DFT results

With revPBE0, we obtain for Mg₂CaSb₂ in No. 164 (+1.5% uniaxial strain along [11-20]) a calculated Eg of 1.9 eV.
Calculations on HfHgO₃ in No. 167 with DSH yield a calculated Eg of 3.5 eV.
With DFT-LDA, we obtain for ScCuSn in P63mc a calculated Eg of 0.0 eV.
With r2SCAN meta-GGA, we obtain for YPd6Ga in P4/mmm a calculated Eg of 0.0 eV.
Calculations on Ba₄PoTe₃ in No. 221 with LDA (VWN) yield a calculated Eg of 1.5 eV.
Calculations on BaPH in No. 160 with r²SCAN0 yield a calculated Eg of 2.3 eV.
Calculations on NiPtGeSi in No. 25 (at 7.5 GPa) with HSEsol yield a calculated Eg of 0.0 eV.
Calculations on In₂CdGeO₆ in No. 148 with DFT (PBEsol) yield a calculated Eg of 0.9 eV.
With r²SCAN+rVV10, we obtain for HfTiSe2Te2 in P3m1 (+2% biaxial strain in the (0001) plane, other dimensions held) a calculated Eg of 0.0 eV.
Experimentally, CuScS2 (P3m1) has a band gap of 1.8 eV (optical absorption). With r²SCAN+D3(BJ), we obtain for CuScS₂ in No. 166 a calculated Eg of 1.4 eV.
With HISS, we obtain for CuK₄CsO₂Se in No. 123 a calculated Eg of 3.1 eV.
With HISS, we obtain for double perovskite NbLa₂LiO₆ (-1% biaxial strain in the (001) plane) a calculated Eg of 5.9 eV.
Calculations on Al₅GaP₃As₃ in No. 25 (on the lattice of GaAl5P3Sb3) with SCAN0 yield a calculated Eg of 2.8 eV.
Calculations on CuScSe₂ in No. 12 with DFT (PBEsol) yield a calculated Eg of 0.5 eV.
Calculations on MgNiCuZn in F-43m (at 10 GPa) with HSE06 hybrid DFT yield a calculated Eg of 0.0 eV.
Calculations on Cu₂SrO₄ in No. 88 with LMBJ yield a calculated Eg of 1.8 eV.